Simulation summary

- Sc2CrNi9 (P4/mmm), +0.5% uniaxial strain along [001]: r2SCAN meta-GGA net moment 0.1 μB per atom
- MoK2OCl5 (No. 107), -3% uniaxial strain along [100]: r2SCAN meta-GGA net moment 0.1 μB per atom
- VNb3Se8 (No. 187): GGA-PBEsol net moment 0.1 μB per atom
- Sn4Mn6YGe2 (No. 191): GGA-PBE net moment 1.0 μB per atom [experiment: saturation moment per atom = 0.9846 μB (hexagonal, Ge on 2c, single crystal, 1.8 K, DC magnetization)]
- Ir5Fe2 (No. 71): GGA-PBEsol (remark: not the ground state) net moment 0.5 μB per atom
- Mn2Hf2N (No. 65), on the lattice of Hf2Ti2N: r2SCAN meta-GGA net moment 1.3 μB per atom
- CuS2O7 (P-1), at 9 GPa: mBJ net moment 0.1 μB per atom
- MnMg2Se3 (No. 44), spins 120° spiral: HSE06 hybrid DFT net moment 0.0 μB per atom
- NiPt4Fe5 (No. 47): GGA-PBEsol net moment 1.6 μB per atom
- IrPb2O4 (No. 123), on the lattice of Ba2IrO4: r2SCAN meta-GGA net moment 0.0 μB per atom
- fcc Fe (Fm-3m), -1.5% uniaxial strain along [110]: r²SCAN+SOC net moment 2.8 μB per atom [experiment: Fe (fcc, Fm-3m): saturation moment per atom = 2.5 μB (film, metastable fcc, epitaxial, high-spin, lattice constant 3.65 A)]
- MnCl2 (No. 125): DFT-LDA net moment 0.0 μB per atom
- Au2V (No. 63): HLE17 net moment 0.0 μB per atom
- CuNa2F4 (No. 14), +1.2% biaxial strain in the (010) plane: HSE06 hybrid DFT net moment 0.1 μB per atom
- Pd8Pt3Fe (No. 10), on the lattice of FePt3Ni8: r2SCAN meta-GGA net moment 0.5 μB per atom
- TaCrN2 (No. 8): GGA-PBEsol net moment 0.0 μB per atom
- Fe6GeO8 (No. 225), at 6 GPa: N12 net moment 0.8 μB per atom
- TiWAl10 (P312), +1.5% biaxial strain in the (0001) plane: GGA-PBEsol (remark: doubtful) net moment 0.0 μB per atom
- H4MnAs3NS6 (No. 146), +1.5% biaxial strain in the (0001) plane: HSE06 hybrid DFT net moment 0.3 μB per atom
- VPt2Se3Te3 (P31m): DFT-LDA net moment 0.1 μB per atom
- AgTi (No. 221): DFT-LDA (remark: doubtful) net moment 0.4 μB per atom
- FePd3Co2 (No. 25), -1.5% uniaxial strain along [001]: r2SCAN meta-GGA net moment 1.3 μB per atom
- FeCuGa2 (P4/mmm), -2.4% uniaxial strain along [001]: GGA-PBEsol net moment 0.4 μB per atom
- cubic MnCsCl3, -3% biaxial strain in the (001) plane: GGA-PBEsol net moment 0.0 μB per atom
- GaCoVRu (No. 216): r²SCAN+rVV10 net moment 0.3 μB per atom [experiment: GaCoVRu (alloy, Pm-3m): saturation moment per atom = 0.21 μB (5 K, VSM magnetisation isotherm up to 40 kOe)]
- RhNiCsCl6 (No. 162), +1.5% shear strain between [11-20] and [1-100]: r2SCAN meta-GGA net moment 0.2 μB per atom
- Ni3Co4Pt (No. 25), -1% biaxial strain in the (010) plane: r2SCAN meta-GGA net moment 1.2 μB per atom
- Al2Fe3Si (No. 164), +2% biaxial strain in the (0001) plane, other dimensions held: r2SCAN meta-GGA (remark: doubtful) net moment 0.2 μB per atom
- NpTe (No. 225): GGA-PBEsol net moment 2.2 μB per atom
- AgCo4Ir (No. 156): r2SCAN meta-GGA net moment 1.3 μB per atom
- CoIrRu4Si2 (No. 115): r2SCAN meta-GGA net moment 0.6 μB per atom
- CrInCs2Br6 (No. 225): r2SCAN meta-GGA (remark: not the ground state) net moment 0.3 μB per atom